Computed values

crystal	symmetry	system	method	remark	result	observed
Cs3NaS2	P21/m	-	hybrid DFT (HSE06)	-	computed band gap 3.4 eV	-
Cu7Ag	Pmmm	-	r2SCAN, with independent particles	-	film's extinction coefficient k at 193 nm 1.56; film's refractive index n at 193 nm 1.07; thickness for an optical density of 3 at 193 nm 72 nm	-
(201)-oriented Ti6IrGa surface	Pm-3	-	DFT (LDA)	-	work function 4.2 eV	-
BaLaGaO4	P2_12_12_1	-	DFT (r2SCAN)	-	bulk modulus 107 GPa	-
BaBe2P2	I4/mmm	-	hybrid DFT (HSE06)	-	computed least direct gap 0.92 eV; computed band gap with spin-orbit coupling 0.78 eV	-
Ba2LaPt	P4/nmm	-	r2SCAN+rVV10	-	volume 45 Å³ per atom	-
kesterite AgCuZnSnSe4	-	-	HSE06+D3	-	energy of formation -0.4 eV per atom	-
(10-1)-oriented Ca6AlCr3Si6O24 surface	C2/c	-	r2SCAN+U	-	surface energy 1.7 J/m²	-
Nd3TmO6	R-3	-	hybrid DFT (HSE06)	-	lattice thermal conductivity in its best direction at 300 K by the Boltzmann equation in HSE06 10.09 W/(m K)	-
SrSb4O11	P6322	temperature: 300	Boltzmann equation in r2SCAN	-	mean lattice thermal conductivity in r2SCAN at 300 K 8.23 W/(m K); lattice thermal conductivity in its worst direction at 300 K by the Boltzmann equation in r2SCAN 6.82 W/(m K); ratio of the best direction's lattice thermal conductivity to the worst's at 300 K by the Boltzmann equation in r2SCAN 1.62; mean width of the phonons, as a share of their frequency, at 300 K by the Boltzmann equation in r2SCAN 1.46 %; share of the lattice thermal conductivity that is tunnelling between modes at 300 K by the Boltzmann equation in r2SCAN 5.69 %	-
Ga2GeS	I-42d	-	HSEsol	-	volume 22 Å³ per atom	-
TbWC2	Pnma	-	r2SCAN, for the best-conducting or the mean polarisation	above a zero of ε1 at 1.22 eV that is too damped to count	energy of the lowest plasmon for the best-conducting or the mean polarisation 17.05 eV	-
GaNb3O9	Pmc2_1	-	DFT (r2SCAN)	-	static permittivity 34	-
SrNi3Ge2	P6_3/mmc	-	DFT (r2SCAN)	-	density 6.83 g/cm³; energy above competing phases 4 meV/atom; cohesive energy 4.37 eV/atom; states at Fermi level 0.43 per eV per atom	-
Ruddlesden–Popper Dy2Ti2O5S2	-	element: O, hole: whole	r2SCAN, with a whole hole	-	first inflection of the O K edge with a whole hole 530.6 eV; first peak of the O K edge with a whole hole 531.3 eV; cross-section at the first peak of the O K edge with a whole hole 0.828 Mb; tallest peak of the O K edge with a whole hole 531.3 eV	-
Cs2LiNbTe4	Fddd	-	hybrid DFT (HSE06)	-	computed band gap 1.8 eV	-
MgPd5	R32	-	DFT (r2SCAN)	-	density 10.19 g/cm³; energy above competing phases 23 meV/atom; cohesive energy 4.01 eV/atom; states at Fermi level 1.24 per eV per atom	-
ZrMnSi2	Immm	-	DFT (PBEsol)	-	volume 14 Å³ per atom	volume = 14.72 Å³/atom (diffraction)
GeS2	I-42d	-	rev-vdW-DF2	-	volume 24 Å³ per atom	volume = 22.88 Å³/atom (diffraction)
α-Ga2O3	R-3c	-	r2SCANh, of the electrons alone, at long wavelengths	-	birefringence 0.029; refractive index 1.956	Ga2O3 (R-3c): refractive index = 2.01 (film, 269 nm, at 633 nm, spectroscopic ellipsometry)
Ba7In3O2	Cmmm	-	DFT (r2SCAN)	-	density 5.52 g/cm³; energy above competing phases 8 meV/atom; cohesive energy 3.52 eV/atom; states at Fermi level 0.54 per eV per atom	-
Hf3OsCu2	P-3m1	-	DFT (r2SCAN)	-	net moment 0.0 μB per atom	-
ZnGaAsS	R3m	-	r2SCAN+rVV10	-	net moment 0.0 μB per atom	-
CuAuSe3	C2/c	-	DFT (r2SCAN)	-	bulk modulus 18 GPa	-
(221)-oriented Fe3Zn5 surface	Cmmm	-	DFT (r2SCAN)	-	work function 4.6 eV	-
MgGeP2	I-42d	-	DFT (r2SCAN)	-	lattice thermal conductivity in its best direction at 300 K by the Boltzmann equation in r2SCAN 25.82 W/(m K)	-
Ba2HfS4	I4/mmm	-	r2SCAN+rVV10	-	computed band gap 1.1 eV	-
Ca2Co3As4	P-4m2	-	r2SCAN+rVV10	-	largest atomic moment 0.83 μB; magnetisation 0.18 T; size of the spin polarisation at Fermi level 5 %; lead of parallel spins over the best other order 5 meV per magnetic atom	-
triclinic CoV2O6	-	-	r2SCAN+U	-	shear modulus 55 GPa; Young's modulus 140 GPa	-
Zn2TeO5	C2/c	-	hybrid DFT (HSE06)	-	computed least direct gap 3.36 eV; density 6.26 g/cm³; energy above competing phases 22 meV/atom	-
VFeSi2	P2_1	-	DFT (r2SCAN)	-	share of the positive part of the expansion at 300 K that modes with a negative Grüneisen parameter cancel, by r2SCAN 0.00 %; mean linear thermal expansion at 300 K in the full quasi-harmonic approximation by r2SCAN 10.2 10⁻⁶/K	-
BaSrPb2O6	Pmc2_1	-	AMSET (on r2SCAN's bands)	-	mobility of electrons in the photodiode 33.0 cm²/(V s); mobility of holes in the photodiode 9.7 cm²/(V s)	-